Calculated properties

| Formula | Space group | Case | Theory | Remark | Result | measured |
|---|---|---|---|---|---|---|
| Hf3S4Se2 | - | sheet | r²SCAN | - | E_vac − E_CBM 4.95 eV | - |
| MgNiSn₂ | Cmmm | - | GAM | - | density of states within about 0.2 eV of the Fermi energy 0.345 states/eV per atom; average band velocity magnitude at EF 7.222 10⁵ m/s | - |
| digallium pentatelluride | I4/m | rhodium-for-gallium substitution, substituted fraction x = 1/8 | GGA-PBEsol | doubtful: this method may have relaxed the cell to another structure than the given one | ΔE_sub 1.18 eV | - |
| V2NbMoTe8 | Pmm2 | - | PBEsol+DMFT | - | highest long-lived on-site d-electron moment in the paramagnetic (PM) phase 0.830 μB; instantaneous d-shell moment (maximum over sites) 2.031 μB | - |
| Ba₂CuLiP₂ | P6̄m2 | - | r²SCAN | - | a-axis length 4.339 Å; lattice parameter c 8.964 Å | - |
| Ga₃In₅Se₄Te₄ | P3m1 | phosphorus-for-selenium substitution (site 2 of 4), substituted fraction x = 1/12 | BLYP+D3(BJ) | doubtful | net spin magnetization integrated over the cell 0.471 μB; largest on-site spin moment 0.148 μB | - |
| Au | R-3m | (0001) surface, 21.4 Å film | GGA-PBEsol | - | density of states within about 0.2 eV of the Fermi energy 0.307 states/eV per atom | - |
| Pt₆Rh₂Ru | C2/m | (0 1 0) slab, 7.7 Å thin film | optPBE-vdW | - | work function 5.64 eV | - |
| Co₇Mn₃Pt₂ | Pm | nickel-for-cobalt substitution (site 2 of 4), substituted fraction x = 1/14 | r²SCAN | - | density of states within about 0.4 eV of the Fermi energy 0.866 states/eV per atom; electron spin polarization in an energy window around EF -38.79 %; net spin magnetization integrated over the cell 44.62 μB; largest on-site spin moment 3.441 μB | - |
| BaF₄H₂O₂Te | Pmn2₁ | (1 0 0) slab, 12.3 Å thin film | HISS | - | calculated electronic band gap 7.04 eV | bulk BaF4H2O2Te (Pmn21): optical gap = 5.9 eV |
| CaCu₂MgP₂ | P3̄m1 | neutral interstitial phosphorus, supercell of 24 atoms | LDA | - | density of states within about 0.4 eV of the Fermi energy 0.252 states/eV per atom | - |
| Nb₂Pd | I4/mcm | (1 0 0) slab, 12.6 Å thin film | LDA | - | calculated electronic band gap 0.00 eV | - |